We ran rMS-RPBEl on SrIr₂B₂ (Fddd) and found that its formation energy from the elements is -0.54 eV atom⁻¹.
We ran MACE-MPA-0 (machine-learned potential) on AgPdH3 (P63/mmc) and found that its formation energy from the elements is 0.10 eV atom⁻¹.
When Au₃Ag (I4/mmm) is calculated with EAM (force field), the cell volume per atom is 16.8 Å³ per atom.
We ran PET-OMat-S (machine-learned potential) on Lu₂ZrRh (P4/mmm) and found that its bulk modulus B is 82 GPa.
When VMoSe₃Te (P3m1) (fixed TaMoSe₃Te cell) is calculated with HSE06+D3(BJ), the calculated band-gap energy is 0.00 eV.
We ran DFT-r2SCAN on ordered Mg₀.₄Zn₀.₆O (I-4m2) (under an applied pressure of 1.5 GPa) and found that its relative volume change is -1.035 %.
When HfMnAuRh (F-43m) is calculated with DFT-HSE06, the density of states N(E) averaged over approximately EF ± 0.2 eV is 0.448 states/eV per atom, the spin polarization ratio near the Fermi energy is -7.59 % and the max. atomic spin moment ms is 4.499 μB.
When RbLiGeF₆ (P312) is calculated with DFT-PBEsol, the bulk modulus B is 28 GPa.
When KNCO (R3m) is calculated with SevenNet-0 (machine-learned potential), the cell volume per atom is 20.7 Å³ per atom.
We ran DFT-HSE06 on YZnGa2 (P4/mmm) and found that its min. optical phonon freq. at Γ (imag. as negative) is 77.53 cm^-1.
When Ba₂MgIn₃ (Cm) is calculated with SevenNet-l3i5 (machine-learned potential), the polycrystalline shear modulus in the Voigt-Reuss-Hill approximation is 11.48 GPa, the Hill Young's modulus EH is 30.41 GPa, the νH is 0.324, the longitudinal acoustic velocity (polycrystalline average) is 2.882 km s⁻¹, the polycrystalline transverse sound velocity is 1.471 km s⁻¹ and the Debye temperature from elastic constants is 152.1 K.
When AuPbBi (F-43m) is calculated with AM05 (remark: doubtful), the density of states N(E) averaged over approximately EF ± 0.4 eV is 0.374 states/eV per atom.
We ran DFT-PBEsol on Cu₂AgSn₂ (P-3m1) and found that its min. optical phonon freq. at Γ (imag. as negative) is 64.22 cm^-1, its ρph(300 K) in the ab plane is 14.59 μΩ-cm, its 300 K lattice-scattering resistivity along c is 9.589 μΩ-cm, its electron-phonon interaction constant lambda is 0.560 and its electron mean free path at 300 K is 8.383 nm.
We ran DFT-PBEsol on HfMnAu4 (P4/mmm) (at 8 GPa) (remark: without LO-TO splitting) and found that its ω_max(Γ) is 207 cm^-1.
When Cd₇Se₅Te₂ (R-3m) is calculated with PET-MAD-S 1.6 (machine-learned potential), the bulk modulus B is 59 GPa.
We ran HISS on Ca₂MgN₆C₆O₆ (R-3) and found that its cell volume per atom is 10.0 Å³ per atom.
When Zn2STe (P3m1) (+2.4% biaxial strain in the (11-20) plane) is calculated with HISS, the cell volume per atom is 24.6 Å³ per atom.
When TiTaSb (I4/mmm) is calculated with DFT-r2SCAN (remark: without LO-TO splitting), the ω_max(Γ) is 246 cm^-1.
We ran DFT-r2SCAN on Ba2YTaO6 (C2/m) (on the lattice of Ba2LaTaO6) and found that its calculated band-gap energy is 3.83 eV. Experiment gives unstrained Ba2YTaO6 (Fm-3m) a band gap of 4.6 eV (powder, diffuse reflectance).
When Hf₃Co₂Cu (P4/mmm) is calculated with DFT-r2SCAN, the cell parameter a is 3.157 Å, the c lattice constant is 9.488 Å, the volumetric mass density is 12.59 g/cm3 and the mean NN distance is 2.725 Å.
We ran r²SCAN+D3(BJ) on YZrC₂ (P4/mmm) and found that its cell volume per atom is 14.4 Å³ per atom.
When MnAu₄ (I4/m) is calculated with DFT-PBEsol, the formation energy from the elements is -0.06 eV atom⁻¹.
We ran rVV10 on HfZr2Se6 (P-31m) and found that its cell volume per atom is 25.9 Å³ per atom.
When TaNb2Hg6In3 (Cmmm) is calculated with HISS, the calculated band-gap energy is 0.00 eV.
When Ta₄Pd (I4/mmm) is calculated with DFT-HSE06, the min. optical phonon freq. at Γ (imag. as negative) is 88.50 cm^-1.
We ran DFT-r2SCAN on ZnHg2Te3 (I-4m2) and found that its formation energy from the elements is -0.31 eV atom⁻¹.
When Cs4SeS5 (Cm) is calculated with TM, the cell volume per atom is 33.4 Å³ per atom.
When ZnTi (P-6m2) is calculated with r²SCAN+rVV10, the density of states N(E) averaged over approximately EF ± 0.2 eV is 0.815 states/eV per atom.
When cadmium metatantalate (CdTa₂O₆) (C2/m) is calculated with vdW-DF2 (remark: doubtful), the electron effective mass is 0.74 m₀.
When Fe3MnB2 (Fmm2) is calculated with DFT-PBEsol, the density of states N(E) averaged over approximately EF ± 0.4 eV is 0.988 states/eV per atom, the spin polarization ratio near the Fermi energy is 11.93 % and the max. atomic spin moment ms is 1.630 μB.
When Ga₃BiSeTe₅ (Cm) is calculated with r²SCAN+rVV10, the average Ga-site bond length (6 nearest neighbors) is 2.926 Å.
We ran HSE12 on lithium zirconate (Li₂ZrO₃) (Cmmm) and found that its calculated direct band gap is 6.350 eV. Measurements on Li2ZrO3 (C2/c) find a smallest direct gap of 5.5 eV (powder, UV-vis diffuse reflectance).